First-principles data

PW91 run on F1 H1 Zn1 (space group F-43m) finished: mean electronic dielectric constant ε∞ = 5.078, directionally averaged long-wavelength refractive index = 2.253, linear birefringence (e-ray index minus o-ray index) = 0.000
PBE run on Al2 B3 N4 P1 (space group Imm2), +3.38% shear, axes [001] and [100] (remark: doubtful) finished: mean electronic dielectric constant ε∞ = 6.241, directionally averaged long-wavelength refractive index = 2.498
LDA run on ordered In0.25Sc0.25Al0.5N (space group P3m1), at 3 GPa finished: mean electronic dielectric constant ε∞ = 5.854
PBEsol run on CdZn2S2Se (space group Imm2), on the lattice of MgZn2S2Se (remark: doubtful) finished: mean electronic dielectric constant ε∞ = 6.658, directionally averaged long-wavelength refractive index = 2.580
PBE run on rock-salt RbI (space group Fm-3m) finished: mean electronic dielectric constant ε∞ = 2.708, directionally averaged long-wavelength refractive index = 1.646, linear birefringence (e-ray index minus o-ray index) = 0.000 [experiment: electronic permittivity = 2.7 (rock salt), refractive index = 1.6672 (rock-salt, at 486 nm)]
PBE+D3(BJ) run on Br1 P1 Ti1 (space group P3m1), (0001)-plane biaxial strain: -1.5%, cell clamped out of plane (remark: doubtful) finished: mean electronic dielectric constant ε∞ = 16.72, directionally averaged long-wavelength refractive index = 4.089
r2SCAN run on MgGeN2 (space group R-3m), +2% biaxial strain in the (0001) plane finished: mean electronic dielectric constant ε∞ = 6.032, directionally averaged long-wavelength refractive index = 2.456, linear birefringence (e-ray index minus o-ray index) = -0.244
PBE run on Br1 Na1 (space group F-43m) finished: mean electronic dielectric constant ε∞ = 2.298, directionally averaged long-wavelength refractive index = 1.516, linear birefringence (e-ray index minus o-ray index) = 0.000 [experiment: Br1 Na1 (Fm-3m): refractive index = 1.6412 (at 589.3 nm); Br1 Na1 (NaCl structure, Fm-3m): electronic permittivity = 2.62 (square of refractive index)]